r2SCAN meta-GGA run on intermetallic Ti8Ir2Ga (C2/m, no. 12) finished: volume = 15.8 Å3/atom
GGA-PBEsol run on intermetallic Ta2MnFe (P4/mmm, no. 123) finished: volume = 13.8 Å3/atom
r2SCAN meta-GGA run on SrAgSBr (P4/nmm) finished: volume = 25.9 Å3/atom
PET-OMat-S (machine-learned potential) run on intermetallic Pd2Cu7Al2Sn (Imm2, no. 44) finished: volume = 13.6 Å3/atom
HSE06 hybrid DFT run on MgKSbBr5Cl (P1, no. 1) finished: volume = 34.8 Å3/atom
EAM (force field) run on intermetallic Au4Cu (I4/mmm, no. 139) finished: volume = 16.0 Å3/atom
rVV10 run on TaMo4Se10 (tantalum molybdenum selenide) (P1, no. 1) finished: volume = 21.4 Å3/atom
GGA-PBEsol run on chalcopyrite copper thiogallate finished: volume = 18.3 Å3/atom; vs measured: volume = 18.75 Å³/atom (diffraction)
SevenNet-l3i5 (machine-learned potential) run on Y3RhO7 (yttrium rhodium oxide) (C2221, no. 20) finished: volume = 13.3 Å3/atom
MACE-MPA-0 (machine-learned potential) run on intermetallic Hf4Pd (I4/mmm, no. 139) finished: volume = 20.6 Å3/atom
GGA-PBEsol run on Y5NiAu4 (P4/mmm) finished: volume = 21.7 Å3/atom
r2SCAN+rVV10 run on intermetallic CaZnIn (P-62m, no. 189) finished: volume = 23.5 Å3/atom
HISS run on SrCaPd2P2 (strontium calcium palladium phosphide) (Pmm2, no. 25) finished: volume = 21.0 Å3/atom
PET-OMat-S (machine-learned potential) run on Sc3RhGa3Si2 (P-62m) finished: volume = 17.2 Å3/atom
r2SCAN meta-GGA run on Ca2AuCu4As3 (calcium gold copper arsenide) (P-4m2, no. 115) finished: volume = 17.7 Å3/atom
PET-OMat-S+D3(BJ) (machine-learned potential) run on Ga4AsP2Bi (P-42m) finished: volume = 23.6 Å3/atom